First-principles data

tetragonal LaScAl2O6 (#121) | SevenNet-l3i5+D3(BJ) (machine-learned potential) | heat of formation -3.29 eV per atom
trigonal ordered ZnS0.5Se0.5 (#156), -3.6% biaxial strain in the (0001) plane | DFT-r2SCAN | calculated min. direct gap 1.990 eV
Lu3Co6Ga2 (Im-3m) | DFT-PBE | cell parameter a 8.775 angstrom
hexagonal ReSSe (#186) | LDA+SOC | DOS(E_F) 0.762 states/eV per atom
perovskite LaScO3 | DFT-PBE (remark: doubtful) | directional harmonic mean hole mass ⟨1/m_h*⟩⁻¹ 1.041 m_e
monoclinic VPO5 (#15) | DFT-PBEsol | cell parameter a 7.144 angstrom | lattice constant b 7.268 angstrom | cell parameter along the c axis 6.987 angstrom | density 3.382 g/cm3 | average distance from each atom to its closest neighbor 1.611 angstrom | cell angle beta (conventional cell) 118.8 degrees
fluorite TiO2 (#225) | DFT-PBE | softest optical mode frequency at q = 0 (negative if unstable) -78.94 cm⁻¹ | one-third of the trace of the high-frequency dielectric tensor 9.773 | long-wavelength index of refraction (isotropic average) 3.126 | n_e − n_o 0.000 [experimental value: TiO2 (P42/mnm): electronic permittivity = 6.34 (average over crystal directions); TiO2 (phase not stated): refractive index = 2.6 (at 1060 nm, 298 K); TiO2 (rutile, P42/mnm): size of the birefringence = 0.287 (at 589 nm)]
monoclinic ordered Hf0.625Ti0.375N (#12), +3.6% shear strain between [010] and [001] | DFT-PBEsol | density of states within about 0.4 eV of the Fermi energy 0.360 states/eV per atom | strain energy per atom 7.450 meV atom⁻¹ | shear stress τ 6.315 GPa
L12 NbRu3, -2.4% biaxial strain in the (001) plane | DFT-PBEsol | average volume per atom 14.0 Å^3/atom
marcasite-type RuAs2 (#58), at 16 GPa | DFT-r2SCAN | softest optical mode frequency at q = 0 (negative if unstable) 141.4 cm⁻¹
hexagonal SnMgTe2 (#187) | PBE+D3(BJ) | heat of formation -0.29 eV per atom
orthorhombic RuCoCuAl3 (#38), +1.2% uniaxial strain along [100] | DFT-PBE | average volume per atom 13.0 Å^3/atom
tetragonal ordered In0.5Al0.5Sb (#115), at 4 GPa | GW (G0W0@LDA) | calculated VBM–CBM gap 1.12 eV
tetragonal Ni (#139) | DFT-PBE | total magnetic moment per atom 0.62 μ_B/atom [experimental value: Ni (fcc, Fm-3m): saturation moment per atom = 0.61 μB (0 K)]
rhombohedral LaAgO3 (#167), started as R3c | revPBE | average volume per atom 14.4 Å^3/atom
monoclinic NbW3Se6Te2 (#6) | PBE+D3(BJ) | average volume per atom 21.3 Å^3/atom
monoclinic MoV3O8 (#8), at 3 GPa | DFT-r2SCAN | average volume per atom 11.2 Å^3/atom
VSiC2 (P3m1) | DFT-PBE | average volume per atom 11.0 Å^3/atom
wurtzite BeTe (P63mc), -1.5% biaxial strain in the (0001) plane | DFT-PBEsol | strain component in the direction normal to (0001) 0.515 %
tetragonal Ti3Ag5 (#123) | DFT-PBEsol | average volume per atom 16.5 Å^3/atom
wurtzite ZnTe, at 6 GPa | MACE-MPA-0 (machine-learned potential) | average volume per atom 27.0 Å^3/atom [experimental value: ZnTe (P63mc) at ambient pressure: volume = 27.59 Å³/atom (diffraction)]
orthorhombic WMoIrPt (#25) | MACE-MPA-0 (machine-learned potential) | heat of formation -0.30 eV per atom
LiNa2CuSe2 (P-6m2) | SevenNet-l3i5 (machine-learned potential) | softest optical mode frequency at q = 0 (negative if unstable) 48.87 cm⁻¹
monoclinic ordered Sn0.5Si1.5GeC (#8) | DFT-r2SCAN | heat of formation 0.27 eV per atom
monoclinic CSiO4 (#5) | DFT-PBE | density 2.618 g/cm3 | average distance from each atom to its closest neighbor 1.446 angstrom | cell parameter a 4.465 angstrom | lattice constant b 7.973 angstrom | cell parameter along the c axis 7.434 angstrom | cell angle beta (conventional cell) 93.47 degrees
B2 NiZr | DFT-PBEsol | density 7.830 g/cm3 | average distance from each atom to its closest neighbor 2.744 angstrom | cell parameter a 3.168 angstrom | average Ni-site bond length (8 nearest neighbors) 2.744 angstrom
CuCr2Se4 (Fd-3m) | HSE03 | calculated VBM–CBM gap 0.00 eV [experimental value: band gap = 0 eV (spinel, metallic, no gap)]
orthorhombic Re3Co3Pt2 (#38) | DFT-PBEsol (remark: doubtful) | density of states within about 0.2 eV of the Fermi energy 0.896 states/eV per atom
NiAs-type CrTe, +2% uniaxial strain along [11-20] | MACE-MPA-0 (machine-learned potential) | strain energy per atom 1.635 meV atom⁻¹ | uniaxial tensile stress (negative in compression) 1.134 GPa
h-BN (P63/mmc), +1.5% uniaxial strain along [0001] | DFT (LDA) | strain energy per atom 0.273 meV atom⁻¹ | uniaxial tensile stress (negative in compression) 0.660 GPa
monoclinic Mg4Zn3O7 (#12), C2/m order with 43% unlike pairs | DFT-PBEsol | density 5.052 g/cm3 | average distance from each atom to its closest neighbor 2.106 angstrom | cell parameter a 13.06 angstrom | lattice constant b 3.004 angstrom | cell parameter along the c axis 7.327 angstrom | cell angle beta (conventional cell) 112.0 degrees
monoclinic CuBeN (#14) | DFT-PBEsol | heat of formation -0.38 eV per atom